DFT results

With DFT-r2SCAN, we obtain for cubic perovskite CsF3Hg (biaxially strained by -3.6% in the (111) plane) an energy relative to the unstrained structure of 11.13 meV per atom and an average in-plane stress (tensile positive) of -2.386 GPa. Calculations on Pb2SSnTe2 (P3m1) with LAK (remark: doubtful: it relaxed to a cell whose proportions differ from the given one's by over 8%) yield a cell volume per atom of 35.5 Å³/atom. With DFT-PBEsol, we obtain for Mg2O4Si (P-3m1) ([1-100] axis strained by +2.4%, remaining dimensions unchanged) (remark: without LO-TO splitting) a top zone-centre optical mode of 946 cm⁻¹. Experimentally, unstrained Mg2O4Si (Fd-3m) has a highest zone-centre phonon of 834 cm⁻¹ (Raman). Calculations on AuGaNi2 (P4/mmm) with DFT-r2SCAN yield a lowest optical phonon frequency at Γ (imaginary shown as negative) of 97.77 cm⁻¹.